First-principles data

compound & space group & system & method & mean atomic volume [A^3/atom] & measured \\
\hline
pyrochlore Gd$_2$Pt$_2$O$_7$ & - & - & PBE+U & 13 & - \\
ordered Sn$_{0.0625}$Ge$_{0.0625}$Si$_{0.875}$ & P-42m, #111 & - & DFT (LDA) & 21 & - \\
ordered Zr$_{0.25}$Ti$_{0.75}$Si$_{0.75}$Ge$_{0.25}$ & Pm, #6 & - & PET-OMAD-S (machine-learned potential) & 16 & - \\
WP2 & C2/m & - & DFT-PBEsol & 14 & volume 14.60 Å³/atom (diffraction) \\
ordered PbZr$_{0.5}$Ti$_{0.5}$O$_3$ & P4/mmm, #123 & - & DFT-PBE & 14 & - \\
cubic perovskite YAlO$_3$ & - & - & DFT-r2SCAN & 10 & YAlO3 (P63/mmc): volume 12.34 Å³/atom (diffraction) \\
PtCu$_2$ & P-3m1, #164 & - & PET-OMat-S (machine-learned potential) & 13 & - \\
PtPd2NiSi4 & Pm & - & DFT-r2SCAN & 14 & - \\
BaSrPdO$_3$ & Imm2, #44 & - & DFT-PBEsol & 16 & - \\
Pb$_4$SnSe$_5$ & I4/mmm, #139 & +1.2% biaxial strain in the (001) plane & DFT-PBE & 31 & - \\
Au2CuSn3 & P-3m1 & +0.75% uniaxial strain along [0001] & DFT-PBEsol & 21 & - \\
Eu$_2$IrZn$_3$ & P6$_3$/mmc, #194 & - & PBE+U & 21 & - \\